{"compound": "Ge3Sb2Se2Te4", "space_group": "No. 160", "method": "r2SCAN+rVV10", "cell volume per atom [Å³ per atom]": 27.9}
{"compound": "Ga2Mg", "space_group": "No. 191", "method": "PET-OMat-S (machine-learned potential)", "cell volume per atom [Å³ per atom]": 19.0, "measured": "Ga2Mg (P63/mmc): volume 19.01 Å³/atom (diffraction)"}
{"compound": "As4Se3", "space_group": "No. 166", "method": "rev-vdW-DF2", "cell volume per atom [Å³ per atom]": 22.7}
{"compound": "In2CuAgTe4", "space_group": "No. 82", "system": "external pressure of 2 GPa", "method": "HSE06 hybrid DFT", "cell volume per atom [Å³ per atom]": 31.0}